PET-OMat-S (machine-learned potential) gives LiScSTe (No. 25) ((001) in-plane biaxial strain of -1%) a lowest zone-center optical phonon frequency (negative if imaginary) of 79.88 cm⁻¹.

rigid-ion Morse (force field) gives Ge3SiO8 (No. 148) ((0001) in-plane biaxial strain of +2.4%) a cell volume per atom of 9 A^3/atom.

As measured, SbI3 (R-3) has a volume of 42.20 Å³/atom (diffraction). MACE-MPA-0+D3(BJ) (machine-learned potential) gives rhombohedral antimony triiodide (No. 148) a cell volume per atom of 40 A^3/atom.

PET-OMat-S (machine-learned potential) gives Zn2GeSiN4 (No. 7) an E_f of -0.5 eV atom⁻¹.

DFT-PBEsol gives palladium cadmium selenide (Pd5CdSe) (No. 123) a density of states N(E) averaged over approximately EF ± 0.2 eV of 0.275 states/eV per atom.

DFT-r2SCAN predicts that barium zirconium titanium oxide (Ba2ZrTiO6) (No. 123) ((110) in-plane biaxial strain of +2%) has a theoretical min. direct gap of 2.633 eV.

In experiments on MnBr2 (P-3m1), the band gap is 4.4 eV (film, 1 layer, 1.7 K, scanning tunnelling spectroscopy). r2SCAN+rVV10 predicts that MnBr2 (C2/m) has a theoretical band gap Eg of 2.8 eV.

PET-MAD-S 1.6 (machine-learned potential) predicts that barium titanium tin oxide (Ba2TiSnO6) (No. 99) ((001) in-plane biaxial strain of +1%) has a cell volume per atom of 14 A^3/atom.

DFT-PBE gives Y2CdP2Br2 (R3m) an E_f of -1.2 eV atom⁻¹.

PBE+U predicts that manganese cobalt titanium oxide (MnCoTiO4) (No. 63) has a magnetic moment per atom of 0.3 μ_B/atom.

DFT-PBE gives magnesium zinc oxide (Mg2Zn3O5) (No. 71) (at 4 GPa) a cell volume per atom of 11 A^3/atom.

rVV10 predicts that orthorhombic palladium disulfide has a ΘD (elastic) of 271.2 K.

Experiment gives SiO2 (P42/mnm) an optical gap of 8.75 eV (single crystal, 290 K, optical absorption threshold). r2SCAN+D3(BJ) predicts that rutile-type silica has a theoretical min. direct gap of 6.636 eV.

Experiment gives SrRuO3 (Pnma) an ordered moment of 1.4 μB (for Ru, neutron powder diffraction). DFT (LDA) gives cubic perovskite SRO (remark: not the ground state) a density of states N(E) averaged over approximately EF ± 0.2 eV of 0.799 states/eV per atom, an electron spin polarization in an energy window around EF of 12.72 % and a maximum local spin moment of 0.748 Bohr magnetons.

HSE06@PBE gives Li2NbSbO6 (No. 148) (at the lattice parameters of Li2NbBiO6) a theoretical band gap Eg of 3.9 eV.

DFT (LDA) predicts that PtPd2NiSi4 (Pm) has a density of states N(E) averaged over approximately EF ± 0.2 eV of 0.258 states/eV per atom.

PET-MAD-S 1.6 (machine-learned potential) gives Ge2Si (No. 12) ((001) in-plane biaxial strain of -0.5%) a lowest zone-center optical phonon frequency (negative if imaginary) of 90.94 cm⁻¹.

Experiment gives AlTaO4 (C2/m) at ambient pressure a volume of 11.73 Å³/atom (diffraction). DFT-PBEsol predicts that AlTaO4 (C2/c) (at 3 GPa) has a cell volume per atom of 9 A^3/atom.

DFT-r2SCAN predicts that CsCl-type ruthenium monosilicide (remark: doubtful) has a density of states N(E) averaged over approximately EF ± 0.2 eV of 0.104 states/eV per atom.

DFT-PBE gives the Rh-Co compound RhCo (No. 187) ((0001) in-plane biaxial strain of +3%) a density of states N(E) averaged over approximately EF ± 0.2 eV of 1.201 states/eV per atom, a Fermi-surface average of vF of 3.299 10⁵ m/s, an electron spin polarization in an energy window around EF of -5.93 % and a maximum local spin moment of 1.937 Bohr magnetons.

PET-OMAD-S+D3(BJ) (machine-learned potential) gives Sn4S7Se (No. 160) a G_VRH of 28.88 GPa, a modulus of elasticity (Hill average) of 70.79 GPa, an elastic stiffness c11 of 83.35 GPa, an elastic stiffness c12 of 22.93 GPa, an elastic stiffness c13 of 19.63 GPa and an elastic stiffness c33 of 96.57 GPa.

DFT-PBEsol gives the La-Y-Pt-Bi compound LaY3Pt4Bi4 (No. 8) a cell volume per atom of 25 A^3/atom.

MACE-MPA-0 (machine-learned potential) gives ScAlO3 (scandium aluminate) (No. 155) (ordered, space group R32, 88% unlike pairs) a ΘD (elastic) of 740.8 K.

DFT-PBEsol predicts that Al2GeSiO7 (No. 8) has a cell volume per atom of 11 A^3/atom.

DFT-PBE predicts that Sn3Ge3Si2 (No. 156) ((11-20) in-plane biaxial strain of +0.5%) has a density of states N(E) averaged over approximately EF ± 0.2 eV of 0.065 states/eV per atom.

PBE+D3(BJ) gives Na7LiB4O10 (No. 1) a CBM effective mass of 0.54 m₀.

DFT-r2SCAN gives Al7Ge2Si7 (No. 156) (at the lattice parameters of Sn7Ge2Si7) a theoretical band gap Eg of 0.0 eV.

DFT-PBEsol predicts that cobalt nickel silicide (CoNiSi4) (No. 166) ((0001) in-plane biaxial strain of -2%) has a density of states N(E) averaged over approximately EF ± 0.2 eV of 0.175 states/eV per atom, an elastic strain energy of 12.83 meV/atom and a mean in-plane stress σ∥ (positive = tensile) of -8.144 GPa.

DFT-PBEsol gives SiC2 (P-3m1) (-1% biaxial strain in the (0001) plane) a lowest zone-center optical phonon frequency (negative if imaginary) of 198.3 cm⁻¹.

DFT (LDA) gives hafnium niobium chromium nitride (Hf3Nb3CrN7) (No. 8) a lattice parameter a of 10.24 Å, a b of 3.116 Å, a c-axis length of 9.256 Å, a density of 10.89 g/cm3, a nearest-neighbor distance averaged over all atoms of 2.111 Å and a β (conventional cell) of 94.96 deg.

DFT-r2SCAN predicts that W2Mo2S3Se5 (P3m1) (at 4 GPa) has a theoretical min. direct gap of 1.439 eV.

rev-vdW-DF2 predicts that hafnium niobium nitride (HfNb2N3) (No. 139) has a density of states N(E) averaged over approximately EF ± 0.2 eV of 0.294 states/eV per atom.